| crystal | space group | case | measured | functional | remark | result |
|---|---|---|---|---|---|---|
| PbMgO2 | Pnma, #62 | at 8 GPa | - | DD-r2SCANH | - | calculated minimum vertical band gap 3.342 eV |
| SnSi5C6 | P1, #1 | - | - | PET-OMat-S (machine-learned potential) | - | speed of sound (shear waves, polycrystal) 5.926 km/s; Debye temperature (elastic) 854.4 K |
| Na4AuIBrCl | P2/m, #10 | +1.6% [001] uniaxial strain | - | r2SCAN+rVV10 | - | calculated electronic band gap 2.7 eV |
| SnGe2Sb2Te6 | R3m, #160 | - | - | rVV10 | - | second-order elastic constant C33 37.40 GPa; second-order elastic constant C44 24.19 GPa; polycrystalline Poisson's ratio ν (Hill average) 0.269 |
| TiMo3S2Se6 | P3m1 | - | - | rVV10 | without LO-TO splitting | ω_max(Γ) 400 cm^-1 |
| Mo6ZnSi | Pm-3, #200 | - | - | HSE06 | - | calculated electronic band gap 0.0 eV |
| NiSb2 | Fm-3m | - | - | optB88-vdW | without LO-TO splitting | ω_max(Γ) 123 cm^-1 |
| Sn2HfSiO6 | R3, #146 | (0001) biaxial strain, ε = -3% | - | r2SCAN+rVV10 | - | calculated electronic band gap 2.0 eV |
| Sr2TiSnO6 | I4/m, #87 | - | - | PET-OMat-S (machine-learned potential) | - | lowest q = 0 optical phonon frequency ν_opt (minus sign if imaginary) -45.19 cm^-1 |
| Au2PdCuIn2 | C2 | - | - | HSE06 | doubtful: it includes the strain energy of another functional's geometry | heat of formation -0.3 eV per atom |
| TaRh2Zn | P4/mmm, #123 | - | - | HISS | without LO-TO splitting | ω_max(Γ) 205 cm^-1 |
| ZnAg3Zr4Bi4 | I4mm, #107 | - | - | PBEsol | - | cell volume per atom 23 Å^3/atom |
| NiCu2In | P4/mmm, #123 | - | - | r2SCAN | - | compression modulus 146 GPa |
| wurtzite InP | - | - | InP (F-43m): volume = 25.27 Å³/atom (diffraction) | r2SCAN | - | cell volume per atom 26 Å^3/atom |
| Rb2LiIrO6 | Fm-3m, #225 | - | - | PBEsol | - | median optical excitation energy 1.637 eV; polycrystalline Poisson's ratio ν (Hill average) 0.328 |
| MgCdGa4O8 | F-43m, #216 | - | - | r2SCAN | without LO-TO splitting | ω_max(Γ) 758 cm^-1 |
| CuNbO3 | C2/m, #12 | (001) biaxial strain, ε = -2% | unstrained CuNbO3 (C2/m): volume = 13.54 Å³/atom (diffraction) | r2SCAN | - | cell volume per atom 13 Å^3/atom |
| InGa2AsSb2 | I-4m2 | - | - | PET-MAD-S 1.6 (machine-learned potential) | - | heat of formation -0.3 eV per atom |
| Ti2Se | P63/mmc | - | - | r2SCAN | - | heat of formation -0.8 eV per atom |
| HfZr2S6 | C2/m | - | - | AM05 | - | hole effective mass (harmonic mean over directions) 0.664 m0 |
| CrGe | P213, #198 | (001) biaxial strain, ε = +0.5% | - | rev-vdW-DF2 | - | net spin moment 0.5 μB/atom |
| Ga7PAs5Sb | R3m, #160 | - | - | r2SCANh+SOC | - | calculated minimum vertical band gap 0.361 eV |
| γ′-TaCo3 | - | - | volume = 12.36 Å³/atom (diffraction) | optPBE-vdW | - | cell volume per atom 12 Å^3/atom |
| Cd2Hg2S3Te | Pc, #7 | - | - | PBEsol+D3(BJ) | - | cell volume per atom 27 Å^3/atom |
| ZrPtNi4 | F-43m, #216 | at 5 GPa | - | HSE03 | - | lowest q = 0 optical phonon frequency ν_opt (minus sign if imaginary) 132.2 cm^-1 |
| CdZn3S3Te | P3m1 | +1.5% uniaxial strain along [1-100], other dimensions held | - | r2SCAN | - | strain energy 1.571 meV atom⁻¹; uniaxial stress σ (positive in tension) 1.427 GPa |
| PbCdSn2Se4 | C2/m, #12 | - | - | DD-RSH-CAM | - | calculated electronic band gap 0.6 eV |
| SrCaO2 | I41/amd, #141 | - | - | LDA | doubtful: it includes the strain energy of another functional's geometry | heat of formation -3.2 eV per atom |
| PtTeO4 | I-4, #82 | - | - | r2SCAN | - | average electron effective mass 0.61 m0 |
| AlTe | R-3m, #166 | (0001) biaxial strain, ε = +1.5% | - | PBEsol+D3 | - | cell volume per atom 31 Å^3/atom |
| B2PAs | P-4m2 | at 4 GPa | - | r2SCAN | without LO-TO splitting | ω_max(Γ) 787 cm^-1 |
| RbCaAt3 | P63/mmc, #194 | lattice fixed to that of CsCaAt3 | - | r2SCAN+D3(BJ)-ATM | - | mean electronic dielectric constant ε_∞ 3.555; n_avg (long-wavelength limit, mean over directions) 1.885; optical birefringence (extraordinary minus ordinary) -0.004 |